crystal, symmetry, method, mean atomic volume [Å3/atom], experimental value
EuAlF5, Immm, r2SCAN meta-GGA, 15.0, -
La3GeTe2, #71, r2SCAN+rVV10, 32.9, -
cubic BaZrO3, #221, HSE06 hybrid DFT, 14.7, volume = 14.73 Å³/atom (diffraction)
Mn5Ga3, P4/mmm, r2SCAN meta-GGA, 14.0, -